DFT results

| Formula | Symmetry | System | Functional | Result | experiment |
|---|---|---|---|---|---|
| HfNbTiN3 | I4mm | - | r2SCAN | D(E) averaged from about 0.2 eV below to about 0.2 eV above E<sub>F</sub> 0.316 states/eV per atom; direction-averaged ω<sub>p</sub> 7.099 eV; ab-plane unscreened plasma frequency 8.594 eV; bare c-axis plasma frequency ω<sub>p</sub>,c 1.865 eV; ρ × λ (directional average) 8.133 10⁻¹⁶ Ω m²; ρ<sub>0λ</sub> within the basal plane 5.595 10⁻¹⁶ Ω m² | - |
| NbSiC<sub>2</sub> | P-4m2 | - | r2SCAN | D(E) averaged from about 0.2 eV below to about 0.2 eV above E<sub>F</sub> 0.670 states/eV per atom; average v<sub>F</sub> 3.345 10⁵ m/s; direction-averaged ω<sub>p</sub> 4.614 eV; ab-plane unscreened plasma frequency 4.938 eV; bare c-axis plasma frequency ω<sub>p</sub>,c 3.887 eV; ρ × λ (directional average) 9.918 10⁻¹⁶ Ω m² | - |
| RhSe<sub>2</sub> | P4<sub>2</sub>/mnm | - | PBEsol | D(E) averaged from about 0.2 eV below to about 0.2 eV above E<sub>F</sub> 1.144 states/eV per atom | - |
| body-centered cubic Ba | - | - | PBEsol+SOC | D(E) averaged from about 0.2 eV below to about 0.2 eV above E<sub>F</sub> 1.240 states/eV per atom; average v<sub>F</sub> 3.708 10⁵ m/s | - |
| WTiN | Pmn21 | on the lattice of ZrTiN | AM05+SOC | D(E) averaged from about 0.2 eV below to about 0.2 eV above E<sub>F</sub> 0.690 states/eV per atom | - |
| Pt | - | +2.4% biaxial strain parallel to (001), zero out-of-plane strain | LDA | D(E) averaged from about 0.2 eV below to about 0.2 eV above E<sub>F</sub> 1.857 states/eV per atom; average v<sub>F</sub> 4.160 10⁵ m/s; direction-averaged ω<sub>p</sub> 8.578 eV; ab-plane unscreened plasma frequency 8.573 eV; bare c-axis plasma frequency ω<sub>p</sub>,c 8.589 eV; ρ × λ (directional average) 3.537 10⁻¹⁶ Ω m² | unstrained Pt (Fm-3m): plasma energy = 6.6 eV (300 K, infrared Drude fit), plasma energy = 5.15 eV (Drude fit by eye to infrared optical constants) |
| TiTaCN | P4/mmm | - | PBEsol | D(E) averaged from about 0.2 eV below to about 0.2 eV above E<sub>F</sub> 0.340 states/eV per atom; average v<sub>F</sub> 7.960 10⁵ m/s; isotropic shear modulus μ (Hill approximation) 205.2 GPa; E<sub>Hill</sub> 507.6 GPa; elastic stiffness c11 573.7 GPa; elastic stiffness c12 248.4 GPa | - |
| rocksalt TaC | - | +1% isotropic strain within the (001) plane | PBEsol | D(E) averaged from about 0.2 eV below to about 0.2 eV above E<sub>F</sub> 0.319 states/eV per atom; average v<sub>F</sub> 9.458 10⁵ m/s; direction-averaged ω<sub>p</sub> 8.206 eV; ab-plane unscreened plasma frequency 8.202 eV; bare c-axis plasma frequency ω<sub>p</sub>,c 8.214 eV; ρ × λ (directional average) 6.995 10⁻¹⁶ Ω m² | unstrained TaC (Fm-3m): plasma energy = 7.9 eV (fit to optical phase data) |
| Ag | - | +0.75% isotropic strain within the (001) plane | r2SCAN | D(E) averaged from about 0.2 eV below to about 0.2 eV above E<sub>F</sub> 0.259 states/eV per atom; average v<sub>F</sub> 14.71 10⁵ m/s; direction-averaged ω<sub>p</sub> 9.316 eV; ab-plane unscreened plasma frequency 9.318 eV; bare c-axis plasma frequency ω<sub>p</sub>,c 9.314 eV; ρ × λ (directional average) 8.503 10⁻¹⁶ Ω m² | unstrained Ag (Fm-3m): plasma energy = 8.9 eV (Drude fit to optical data), plasma energy = 9.2 eV (Drude fit with constant interband permittivity), plasma energy = 8.88 eV (Drude fit to reflectance) |
| anti-CdI2-type Ta<sub>2</sub>C | - | uniaxially strained by +2% along [0001] | PBEsol | D(E) averaged from about 0.2 eV below to about 0.2 eV above E<sub>F</sub> 0.227 states/eV per atom; ρ × λ (directional average) 24.60 10⁻¹⁶ Ω m²; ρ<sub>0λ</sub> within the basal plane 26.09 10⁻¹⁶ Ω m²; bulk resistivity × MFP, c direction 22.08 10⁻¹⁶ Ω m²; E<sub>strained</sub> − E<sub>unstrained</sub> 7.539 meV/atom; σ (uniaxial, tension positive) 8.564 GPa | - |
| In<sub>2</sub>NAs | R3m | - | r2SCAN+SOC | D(E) averaged from about 0.2 eV below to about 0.2 eV above E<sub>F</sub> 0.153 states/eV per atom; average v<sub>F</sub> 3.580 10⁵ m/s | - |
| AlTi | P63/mmc | - | PBEsol | D(E) averaged from about 0.2 eV below to about 0.2 eV above E<sub>F</sub> 1.171 states/eV per atom; average v<sub>F</sub> 3.055 10⁵ m/s; isotropic shear modulus μ (Hill approximation) 44.59 GPa; E<sub>Hill</sub> 118.0 GPa; elastic stiffness c11 139.0 GPa; elastic stiffness c12 98.36 GPa | AlTi (P4/mmm): Young's modulus = 176 GPa; AlTi (γ, P4/mmm): shear modulus = 70.1 GPa |